{"compound": "α-AlH3", "method": "hybrid DFT (HSE06)", "calculated Eg^dir [eV]": 3.59, "experimental value": "optical gap 3.72 eV (powder, UV-vis diffuse reflectance absorption edge)"}
{"compound": "ThMn2Si2 (thorium manganese silicide)", "space_group": "I4/mmm", "method": "PBEsol+DMFT at 600 K with a fixed double counting, paramagnetic", "charge gap of the paramagnetic DMFT solution [eV]": 0.0, "maximum instantaneous local moment along a single axis (DMFT) [Bohr magnetons]": 3.04, "largest dynamically screened local magnetic moment along a single axis in the paramagnetic phase (DMFT) [Bohr magnetons]": 2.6}
{"compound": "intermetallic Ba9Sr40Zn26", "space_group": "P2/m", "method": "DFT (PBEsol)", "formation enthalpy [eV/atom]": -0.10}
{"compound": "LuAcS3 (lutetium actinium sulfide)", "space_group": "Pnma", "method": "hybrid DFT (HSE06)", "calculated bandgap [eV]": 1.50}